Calculated properties

orthorhombic AlHf2O5 (No. 63), with the lattice vectors of Ti2AlO5 | HSE06 | calculated VBM–CBM gap 0.00 eV
AsInO3 (Pnma) | mBJ | calculated VBM–CBM gap 3.36 eV
InGaS3 (Cmc21) | HSE06+D3(BJ) | calculated VBM–CBM gap 2.82 eV [measured: InGaS3 (P61): band gap = 2.73 eV (imaging spectroscopic ellipsometry)]
HfAuAg4 (F-43m) | LDA | calculated VBM–CBM gap 0.00 eV
Ru3CoNiAl5 (P4mm), at 8 GPa | TM | calculated VBM–CBM gap 0.00 eV
orthorhombic BiAg2AsSe4 (No. 74) | HSE06 (remark: doubtful) | calculated VBM–CBM gap 0.30 eV
tetragonal AlAu2Cu5 (No. 139), with the lattice vectors of Cu5Zn2Al | PBEsol | calculated VBM–CBM gap 0.00 eV
orthorhombic MgCs2ClI3 (No. 71) | LDA | calculated VBM–CBM gap 2.93 eV
tetragonal K2BeF4 (No. 121) | SCAN | calculated VBM–CBM gap 7.33 eV
tetragonal Co8W3Mn (No. 115) | HSE12 | calculated VBM–CBM gap 0.00 eV
tetragonal UYO4 (No. 123), +0.8% isotropic strain within the (001) plane | r²SCAN (remark: doubtful) | calculated VBM–CBM gap 0.00 eV
RbAlP (C2/m), on the lattice of RbInP | r²SCAN | calculated VBM–CBM gap 0.73 eV
monoclinic SnPTe3 (No. 6), Pm atomic arrangement with 67% mixed pairs | WC | calculated VBM–CBM gap 0.00 eV
LuAgS2 (I41md), at 1.5 GPa | DD-r2SCANH | calculated VBM–CBM gap 2.23 eV
trigonal Mo3ZrS7Te (No. 156) | r2SCAN+rVV10 | calculated VBM–CBM gap 0.00 eV
monoclinic Ca5P8 (No. 12), +1% isotropic strain within the (001) plane | DSH | calculated VBM–CBM gap 2.01 eV